First-principles data

When CrWN₂ (space group P6̄m2, No. 187) is calculated with PET-OMat-S (machine-learned potential), the volume is 9.6 A^3/atom.
We ran PET-OMAD-S (machine-learned potential) on MgZnW₂O₈ (space group P2, No. 3) (+2% biaxial strain parallel to (001)) and found that its volume is 11.2 A^3/atom.
When WMoSe3Te (space group P3m1) is calculated with PBE+D3(BJ), the volume is 20.8 A^3/atom.
Experimentally, NaPb3 (Pm-3m) has a volume of 29.13 Å³/atom (diffraction). We ran GGA-PBEsol on NaPb3 (space group P4/mmm) and found that its volume is 28.5 A^3/atom.
Experimentally, Cs2SnI6 (Fm-3m) has a volume of 43.67 Å³/atom (293 K, diffraction). We ran r²SCAN on vacancy-ordered double perovskite Cs₂SnI₆ and found that its volume is 46.0 A^3/atom.
We ran GGA-PBEsol on Ta₂NbWMo₂ (space group Cmm2, No. 35) (+0.5% biaxial strain parallel to (100)) and found that its volume is 16.5 A^3/atom.
We ran GFN1-xTB (tight binding) on PbSi₂N₄ (space group P2₁/m, No. 11) and found that its volume is 13.7 A^3/atom.
When AlBN₂ (space group Amm2, No. 38) is calculated with DFT-LDA, the volume is 10.2 A^3/atom.
When ZnSnN2 (space group Pmc21) is calculated with SevenNet-l3i5 (machine-learned potential), the volume is 13.9 A^3/atom.
We ran PET-OMat-S (machine-learned potential) on LiSbS2 (space group Pmmm) (at 2 GPa) and found that its volume is 22.0 A^3/atom.
As measured, As2Se3 (C2/m) has a volume of 23.13 Å³/atom (diffraction). We ran PET-MAD-S 1.6+D3(BJ) (machine-learned potential) on As₂Se₃ (space group C2/m, No. 12) and found that its volume is 24.3 A^3/atom.
Experiment gives SrCl2 (Fm-3m) a volume of 28.23 Å³/atom (diffraction). We ran r²SCAN on SrCl2 (space group Pnnm) (remark: doubtful: two programs disagree under PBEsol) and found that its volume is 32.9 A^3/atom.
When Pt₃In₂ (space group P6₃/mmc, No. 194) (uniaxial strain ε = -0.75% along [0001]) is calculated with PET-OMAD-S (machine-learned potential), the volume is 18.4 A^3/atom.
We ran GGA-PBEsol on HfZr₂SiO₈ (space group I4̄, No. 82) and found that its volume is 10.6 A^3/atom.
When PbSi₂ (space group P3m1, No. 156) is calculated with GGA-PBE, the volume is 26.9 A^3/atom.
We ran GGA-PBEsol on In₂GaTe₂Se (space group Immm, No. 71) (under 2 GPa pressure) and found that its volume is 25.3 A^3/atom.
When HgZnS₂ (space group R3m, No. 160) (-1.6% biaxial strain parallel to (112̄0)) is calculated with Stillinger-Weber (force field), the volume is 22.0 A^3/atom.
We ran rigid-ion Morse (force field) on BaSr₂Ti₂SnO₉ (space group P3m1, No. 156) (+2% biaxial strain parallel to (112̄0)) and found that its volume is 13.1 A^3/atom.
When SiGe (space group Pmma, No. 51) (under 1.5 GPa pressure) is calculated with SevenNet-l3i5 (machine-learned potential), the volume is 21.5 A^3/atom.
We ran DFT-LDA on TaMo₇ (space group C2/m, No. 12) (under 4 GPa pressure) and found that its volume is 15.0 A^3/atom.
When WHfTe4 (space group P3m1) is calculated with optB86b-vdW, the volume is 27.5 A^3/atom.
When Mn (I-43m) is measured, the volume is 12.20 Å³/atom (diffraction). We ran GGA-PBE on Mn (space group Im3̄m, No. 229) (remark: not the ground state) and found that its volume is 11.0 A^3/atom.
In experiments on unstrained ZrO2 (P21/c), the volume is 11.72 Å³/atom (diffraction). We ran rigid-ion Morse (force field) on monoclinic ZrO2 (space group P21/c) (-0.5% biaxial strain in the (010) plane) and found that its volume is 11.7 A^3/atom.
When SrZnOTe (space group Cmcm, No. 63) is calculated with GGA-PBE, the volume is 26.1 A^3/atom.
When NaMgHBr₂ (space group P2/m, No. 10) is calculated with GGA-PBEsol, the volume is 20.8 A^3/atom.
When W₃Ag (space group Cmmm, No. 65) (under 3 GPa pressure) is calculated with CHGNet 0.3.0 (machine-learned potential), the volume is 16.3 A^3/atom.
We ran GGA-PBE on CuInSn2P4 (space group I-4) and found that its volume is 24.4 A^3/atom.
We ran WC on YIn3N4 (space group Pm-3m) and found that its volume is 13.4 A^3/atom.
We ran AM05 on L11 NiCu and found that its volume is 10.7 A^3/atom.
We ran GGA-PBEsol on HfNbTi₂Si₄ (space group Pmmm, No. 47) (+1% biaxial strain parallel to (001)) and found that its volume is 15.4 A^3/atom.
In experiments on W (Im-3m), the volume is 15.85 Å³/atom (diffraction). We ran GGA-PBEsol on fcc W and found that its volume is 16.0 A^3/atom.
We ran GGA-PBEsol on MnCoFe6 (space group Pmm2) and found that its volume is 9.9 A^3/atom.